Calculated properties

compound	symmetry	case	method	remark	result	measured
CdHg2S3	Imm2	-	RPBE	-	VRH shear modulus G 17.96 GPa; aggregate Young's modulus Y (VRH) 48.85 GPa; νH 0.360; polycrystalline longitudinal sound velocity 3.620 km s⁻¹; polycrystalline transverse sound velocity 1.694 km s⁻¹	-
P2S3Ti3	P-62m	-	GGA-PBE	-	atomic volume 16.9 Å3/atom	-
K4S4Sn	P-43m	-	GGA-PBEsol	-	ρ_calc 2.496 g/cm³; mean NN distance 2.756 Å; lattice parameter a 6.450 Å; mean K-site bond distance (CN = 7) 3.274 Å	-
GeSbScSe5Sn	P3m1	-	r2SCAN0	-	calculated minimum vertical band gap 1.652 eV	-
C14 Laves phase Fe2Ti	-	-1.5% biaxial strain parallel to (0001)	SevenNet-l3i5 (machine-learned potential)	-	atomic volume 12.2 Å3/atom	unstrained Fe2Ti (P63/mmc): volume = 12.89 Å³/atom (diffraction)
Co4Ge7Si	C2	[100] axis strained uniaxially by +0.75%	GGA-PBE	-	lattice parameter a 10.92 Å; lattice parameter b 5.629 Å; unit-cell edge length c 5.629 Å; ρ_calc 7.412 g/cm³; mean NN distance 2.444 Å; d_min(Si–first shell) 2.422 Å	-
O6Pb2SnTi	P4/mmm	at a pressure of 5 GPa	GGA-PBE	-	atomic volume 12.9 Å3/atom	-
CuF2	Pbca	[100] axis strained uniaxially by +1%	r2SCAN+D3(BJ)	doubtful	calculated bandgap 1.61 eV	-
HfLi2MoO6	R-3	-	GGA-PBE	doubtful: it includes the strain energy of another functional's geometry	formation energy from the elements -2.42 eV atom⁻¹	-
CuF3Rb	Pm-3m	-	GGA-PBE	-	density of states within about 0.4 eV of the Fermi energy 0.370 states/eV per atom	-
O4SiTi	C2	-	GGA-PBEsol	-	d_min(O–first shell) 1.612 Å; maximum first-shell O–neighbour separation r_max 1.801 Å	-
In8LaMn4	I4/mmm	-	GGA-PBEsol	-	formation energy from the elements -0.02 eV atom⁻¹	-
PSn	P-3m1	-	PET-OMAD-S (machine-learned potential)	-	energy relative to the I4mm phase 50.53 meV per atom	-
Sn2SiGeS8	Pmmm	-	GGA-PBEsol	-	formation energy from the elements -0.19 eV atom⁻¹	-
Ba4NbNiO8	Cmmm	-	PBE+U	-	net magnetization 0.07 Bohr magnetons per atom	-
MgO6Ta2	P42/mnm	[001] axis strained uniaxially by +1.6%	GGA-PBEsol	doubtful	hole eff. mass (directional harmonic avg.) 1.885 m_e	-
FeMnNiPt	P4mm	-1.6% biaxial strain parallel to (110)	revTPSS	-	density of states within about 0.2 eV of the Fermi energy 0.656 states/eV per atom; mean Fermi velocity ⟨vF⟩ 3.959 10⁵ m/s; spin polarisation in the vicinity of the Fermi level -43.89 %; largest atomic spin magnetic moment 3.517 Bohr magnetons	-
AgBaBi	P63/mmc	-	MACE-MPA-0 (machine-learned potential)	-	VRH shear modulus G 19.58 GPa; aggregate Young's modulus Y (VRH) 48.03 GPa; elastic stiffness c11 68.80 GPa; elastic stiffness c12 23.88 GPa; elastic stiffness c13 15.40 GPa; elastic stiffness c33 34.65 GPa	-
MoTe4W	-	ultrathin sheet	LDA	-	CBM depth below vacuum 3.86 eV	-
Si2CO6	C222	-	MACE-MPA-0+D3(BJ) (machine-learned potential)	without LO-TO splitting	highest optical phonon frequency at Γ 1221 cm-1	-
Ba2O6SeSr	R-3	fixed Ba2SrTeO6 cell	GGA-PBEsol	doubtful	mean NN distance 2.121 Å	-
GeHfN4Sn2	Cm	[100] axis strained uniaxially by +1.5%	GGA-PBE	-	effective mass of electrons 0.51 m_e	-
Cd4HgTe5	R3m	+0.8% biaxial strain in the (0001) plane	revPBE	-	calculated minimum vertical band gap 0.239 eV	unstrained Cd4HgTe5 (alloy, F-43m): band gap = 1.05 eV (300 K, optical transmission)
GeHfO4	R-3m	-	HSE	-	calculated bandgap 2.96 eV	-
CdO2Zn	P3m1	+3% biaxial strain parallel to (0001)	GGA-PBEsol	-	energy difference ΔE with respect to the unstrained lattice 9.407 meV per atom; average in-plane stress (tensile positive) 3.549 GPa	-
AsB4Ga2N5	Cm	-	r2SCAN+rVV10	doubtful	density of states within about 0.4 eV of the Fermi energy 0.099 states/eV per atom	-
PtS2	P-3m1	-	LDA	-	atomic volume 16.5 Å3/atom	volume = 18.26 Å³/atom (diffraction)
Cd7S5Se2	R3m	[1-100] axis strained uniaxially by -1%	GGA-PBEsol	-	atomic volume 25.7 Å3/atom	-
YNi2B2C	I4/mmm	-	r²SCAN	-	density of states within about 0.2 eV of the Fermi energy 0.463 states/eV per atom	-
NW2	P-31m	-	MACE-MPA-0 (machine-learned potential)	-	formation energy from the elements -0.14 eV atom⁻¹	NW2 (Fm-3m): formation enthalpy = -17.2 kcal/mol, or -0.249 eV/atom (298 K)
As4In5P	R3m	-	SevenNet-0+D3(BJ) (machine-learned potential)	-	formation energy from the elements -0.17 eV atom⁻¹	-
A15 V3Si	Pm-3n	at 12 GPa	LAK	-	density of states within about 0.2 eV of the Fermi energy 1.362 states/eV per atom	-